* ceria (CeO₂) (Fm-3m), structure from r2SCAN relaxation: r²SCAN with independent particles and r²SCAN's gap, where absorption reaches 1 per μm (remark: by direct transitions alone, 0.14 eV above the indirect gap) calculated optical gap 2.34 eV; vs lab value: band gap = 3.2 eV (approximate value)
* Bi₂O₂Se (I4/mmm), structure from r2SCAN relaxation: r²SCAN with independent particles and HSE06's gap, where absorption reaches 1 per μm (remark: by direct transitions alone, 1.05 eV above the indirect gap) calculated optical gap 2.15 eV
* ZnErCsSe₃ (Cmcm), r2SCAN+rVV10 optimized structure: G0W0 and the Bethe-Salpeter equation, for the lowest exciton, which may be dark or indirect (remark: 4f levels left out) calculated optical gap 3.51 eV; vs lab value: optical gap = 2.56 eV (for the face normal to the 10.9 Å axis, at an unstated temperature, by optical absorption, on a single crystal)
* La4InSbS9 (P41212), on the r2SCAN structure: r²SCAN with independent particles and HSE06's gap, where absorption reaches 1 per μm calculated optical gap 3.22 eV; vs lab value: optical gap = 2.07 eV